tetragonal Ti$_{4}$N$_{3}$ (space group I4/mmm, #139) (pressurized to 7.5 GPa) was studied in r²SCAN, where its volume equals 10 Å³ per atom.
Within SevenNet-l3i5 (machine-learned potential), rhombohedral Zn$_{2}$SnGeO$_{6}$ (space group R3, #146) is found to have a volume of 11 Å³ per atom.
tetragonal MnAgIn$_{2}$Te$_{4}$ (space group I$\bar{4}$2m, #121) (ε$_{biax}$ = -1.5% in the (001) plane) was studied in GGA-PBEsol, where its volume equals 33 Å³ per atom.
Within PET-OMat-S (machine-learned potential), ThSi2-type YSi2 (space group I41/amd) is found to have a volume of 19 Å³ per atom. In experiments on YSi2 (P6/mmm), the volume is 17.71 Å³/atom (diffraction).
trigonal Ni$_{5}$AgIn$_{9}$ (space group P31m, #157) (ε$_{biax}$ = -1% in the (0001) plane) was studied in HSE06, where its volume equals 18 Å³ per atom.
tetragonal PtRhNiAl$_{3}$ (space group P4mm, #99) (ε_[110] = +1.2%, uniaxial) was studied in HISS+SOC, where its volume equals 13 Å³ per atom.
orthorhombic N$_{3}$Cl (space group Cmc2$_{1}$, #36) was studied in HSE06+D3, where its volume equals 19 Å³ per atom.
rhombohedral AuVS$_{2}$ (space group R$\bar{3}$m, #166) (pressurized to 15 GPa) was studied in PET-MAD-S 1.6 (machine-learned potential), where its volume equals 15 Å³ per atom. Measurements on AuVS2 (P63/mmc) at ambient pressure find a volume of 16.49 Å³/atom (diffraction).
Within r2SCAN+rVV10, trigonal SrMnTeO$_{6}$ (space group P312, #149) is found to have a volume of 13 Å³ per atom.
tetragonal IrAg$_{2}$Ni (space group I4/mmm, #139) was studied in r²SCAN, where its volume equals 15 Å³ per atom.
Within MACE-MPA-0 (machine-learned potential), HfTi2Cr2N5 (space group R3m) (R3m order with 20% unlike pairs) is found to have a volume of 10 Å³ per atom.
Within r²SCAN, tetragonal UCo$_{5}$Si$_{3}$ (space group P4/mmm, #123) (remark: doubtful) is found to have a volume of 13 Å³ per atom.
Within GGA-PBEsol, TiSiGe (space group Fdd2) (+2% uniaxial strain along [100]) is found to have a volume of 15 Å³ per atom.
tetragonal UAsSe (space group P4/nmm, #129) was studied in GGA-PBEsol, where its volume equals 21 Å³ per atom. Experimentally, it has a volume of 22.11 Å³/atom (diffraction).
Ca4RuO6 (space group R-3c) (-1.6% uniaxial strain along [0001]) was studied in GGA-PBEsol, where its volume equals 12 Å³ per atom.
cubic TiAl$_{7}$ (space group Fm$\bar{3}$m, #225) (ε$_{biax}$ = -1% in the (001) plane) was studied in EAM (force field), where its volume equals 16 Å³ per atom.
Within GGA-PBEsol, orthorhombic WTi$_{2}$Si$_{3}$ (space group Amm2, #38) is found to have a volume of 14 Å³ per atom.
cubic SrNbF$_{6}$ (space group Fm$\bar{3}$m, #225) (ε_[110] = -3.6%, uniaxial) was studied in PET-OMat-S (machine-learned potential), where its volume equals 22 Å³ per atom.
trigonal SrMgZnF$_{6}$ (space group P312, #149) (ε$_{biax}$ = +1% in the (0001) plane) was studied in PET-MAD-S 1.6+D3(BJ) (machine-learned potential), where its volume equals 14 Å³ per atom.
Within HSEsol, rhombohedral Sc$_{4}$RuCu$_{2}$Zn (space group R$\bar{3}$m, #166) is found to have a volume of 17 Å³ per atom.
Within r2SCAN+D3(BJ), C10H8Cl2CuI2N2 (space group P-1) (+1% uniaxial strain along [100]) is found to have a volume of 13 Å³ per atom. Experimentally, unstrained C10H8Cl2CuI2N2 (P-1) has a volume of 13.66 Å³/atom (120 K, diffraction).
Within HSE06, monoclinic Zn$_{3}$Cd$_{5}$S$_{8}$ (space group Pm, #6) is found to have a volume of 23 Å³ per atom.
Te3As4 (space group R-3m) (+1.2% biaxial strain in the (0001) plane) was studied in SCAN+rVV10, where its volume equals 25 Å³ per atom.
AgHg2ScSe2S2 (space group P1) was studied in r²SCAN, where its volume equals 27 Å³ per atom.
tetragonal Hf$_{4}$WN$_{4}$ (space group I4/m, #87) (ε$_{biax}$ = +3.6% in the (100) plane) was studied in GGA-PBEsol, where its volume equals 13 Å³ per atom.
Within optB86b-vdW, trigonal PbMgS$_{2}$ (space group P3m1, #156) (pressurized to 8 GPa) is found to have a volume of 24 Å³ per atom.
cubic Au$_{3}$Si (space group Pm$\bar{3}$m, #221) was studied in r²SCAN, where its volume equals 17 Å³ per atom.
Within PET-MAD-S 1.6 (machine-learned potential), orthorhombic SrCaMg$_{2}$Ag$_{4}$ (space group Pmm2, #25) (ε$_{biax}$ = -1.2% in the (010) plane) is found to have a volume of 24 Å³ per atom.
Within PET-MAD-S 1.6 (machine-learned potential), MgLa2 (space group I4/mmm) (at 4.5 GPa) (remark: doubtful: it relaxed to a cell whose proportions differ from the given one's by over 8%) is found to have a volume of 28 Å³ per atom.
Within r²SCAN, tetragonal Sr$_{2}$PbO$_{4}$ (space group I4/mmm, #139) is found to have a volume of 16 Å³ per atom. When Sr2PbO4 (Pbam) is measured, the volume is 15.47 Å³/atom (diffraction).
monoclinic Au$_{3}$AgSn$_{3}$ (space group Cm, #8) was studied in PET-OMat-S (machine-learned potential), where its volume equals 23 Å³ per atom.
thortveitite-type In$_{2}$Si$_{2}$O$_{7}$ (ε_[001] = -1%, uniaxial) was studied in MACE-MPA-0 (machine-learned potential), where its volume equals 12 Å³ per atom. Experiment gives unstrained In2Si2O7 (C2/m) a volume of 11.89 Å³/atom (300 K, diffraction).